Calculated properties

Within DFT-LDA, a nanosheet of ordered SnTe0.25S1.75 (P3m1) (2 layers) (remark: doubtful) is found to have an ionization energy of 6.43 eV. the (110) Nd2Cu2Cd surface (Cmmm) (4.0 Å film) was studied in GGA-PBEsol, where its mean distance to the nearest neighbour equals 2.676 Å, its distance between the film's outermost nuclei equals 2.826 Å and its shortest distance between two atoms equals 2.547 Å. A Sn dopant on a Sb site in CaPt5Sb (P-1) (1 in 6) was studied in GGA-PBEsol, where its substitution energy equals -0.09 eV. Within optB88-vdW, MgSn3PbSe5 (Cm) (remark: doubtful: it includes the strain energy of another functional's geometry) is found to have an energy of mixing from MgPb4Se5 and MgSn4Se5 in the C2/m structure of 1.855 meV/atom. Within r2SCAN meta-GGA, SiC2N4 (Pn-3m) is found to have a median energy of the optical transitions of 6.736 eV. Within GGA-PBEsol, Y2CrMnO6 (P2_1/c) (remark: not the ground state) is found to have a largest spin moment on one atom of 3.299 μB. A Pt dopant on a Co site in CoAl11 (P-3m1) (1 in 4) was studied in HSE06 hybrid DFT (remark: doubtful), where its substitution energy equals -1.74 eV. the (110) Ti4Ru5Ge surface (P4/mmm) (8.6 Å film) was studied in GGA-PBEsol, where its calculated band gap equals 0.00 eV. A neutral Se-on-In antisite (next to 1 Se and 5 Te) in In4Ga3Te6Se (P-1) (28-atom cell, from the pure elements) was studied in PET-OMAD-S (machine-learned potential), where its formation energy equals 0.82 eV. Within HSEsol, the (110) surface of MnCoGa (I4mm) (8.3 Å film) (remark: doubtful: the run may have ended in a false, metastable or unconverged electronic or spin state) is found to have a density of states within about 0.2 eV of the Fermi level of 0.234 states/eV per atom, a spin polarisation near the Fermi level of 23.01 % and a largest spin moment on one atom of 3.928 μB. the (010) Li3AlGa2O6 surface (Cm) (9.2 Å film) was studied in GGA-PBEsol, where its calculated smallest direct gap equals 1.982 eV. InGa6As7 (R3m) was studied in GGA-PBEsol (remark: doubtful: it relaxed to a cell whose proportions differ from the given one's by over 8%), where its calculated gap between filled and empty levels equals 0.018 eV. Neutral Se on the Ni site in RhNi3Se8 (P-3m1) (36-atom cell) was studied in rVV10, where its density of states within about 0.4 eV of the Fermi level equals 0.476 states/eV per atom. Within HSE06 hybrid DFT, a film with its surfaces parallel to the (100) planes of TiCo2Al2 (about 11 Å thick) is found to have a net magnetic moment of 0.53 μB/atom. When Sn2Nb2O7 (Fd-3m) is measured, the band gap is 2.3 eV (powder, diffuse reflectance absorption edge). Within revPBE0, Sn2Nb2O7 (C2/m) is found to have a calculated widest gap near the Fermi level of 3.590 eV and a calculated gap between filled and empty levels of 3.590 eV. Ta2WN3 (P31m) was studied in DFT-LDA (remark: doubtful: the cell's symmetry or starting geometry may have kept it from a lower structure), where its density of states within about 0.4 eV of the Fermi level equals 0.525 states/eV per atom.